Simulation summary

As measured, FeB (Pnma) has a formation enthalpy of -71.13 kJ/mol (298 K). DFT (PBEsol) predicts that FeB (iron monoboride) [Pnma] has a formation energy of -0.45 eV/atom. PBE+D3(BJ) predicts that a sheet of In2SeS [P3m1] (3 layers) (remark: doubtful) has an ionization energy of 5.83 eV. DFT (PBE) predicts that a sheet of WSe2 has an ionization energy of 5.07 eV. DFT (PBE) gives the (11-20) face of ordered In0.5Ga0.5Sb0.5As0.5 [P3m1] (d_slab = 6.6 Å) an electron affinity of 4.28 eV. hybrid DFT (HSE06) gives a Sr-for-Ba substitution in BaSb2O6 (barium metaantimonate) [P-31m] (1 out of 6) a calculated widest gap near the Fermi level of 4.459 eV and a calculated gap between filled and empty levels of 4.459 eV. rev-vdW-DF2 predicts that YHf2B6 [R-3m] has a density of states within about 0.4 eV of the Fermi level of 0.174 states/eV per atom and an energy of mixing from YB2 and HfB2 in the P6/mmm structure of 19.77 meV/atom. Experiment gives undoped MgTiO3 (geikielite, R-3) a band gap of 3.7 eV. DFT (r2SCAN) gives a neutral Ti monovacancy in MgTiO3 (magnesium titanium trioxide) [C2/m] (30-site supercell) (remark: doubtful) a calculated widest gap near the Fermi level of 1.503 eV. optB88-vdW gives ordered Sc0.4In0.4Al0.2N [Imm2] (remark: doubtful: it includes the strain energy of another functional's geometry) a formation energy of -0.97 eV/atom. WC predicts that CrGe2Se3 [Immm] has a density of states within about 0.4 eV of the Fermi level of 0.289 states/eV per atom, a spin polarisation near the Fermi level of 95.41 % and a largest spin moment on one atom of 3.565 μB. DFT (PBEsol) gives a neutral Ge monovacancy (site 2 of 5) in ordered Si0.5Ge2.5N4 [Pm] (28-atom cell, chemical potentials of the pure elements) a formation energy of 9.40 eV. DFT (PBEsol) predicts that SnWO5 [Cm] has a mean distance from Sn to its 5 nearest neighbours of 2.051 Å. DFT (PBEsol) gives GaNbO4 [I-4m2] a formation energy of -2.33 eV/atom. DFT (LDA) predicts that CsPbBrCl2 perovskite [P4/mmm] (remark: doubtful: it includes the strain energy of another functional's geometry) has an energy of mixing from CsPbBr3 and CsPbCl3 in the Pm-3m structure of 2.122 meV/atom. DFT (PBEsol) predicts that an atomically thin sheet of NiCrO4 (nickel(II) chromate) has a work function of 7.18 eV. DFT (PBE) gives Bi substituting for Hf in Ti3HfCN3 [R3m] (1 in 4) (remark: doubtful: it includes the strain energy of another functional's geometry) a substitution energy of 8.29 eV. Experiment gives CsGeI3 (R3m) a volume of 42.79 Å³/atom (293 K, diffraction). DFT (r2SCAN) gives rhombohedral cesium triiodogermanate a volume of 44.6 Å³/atom.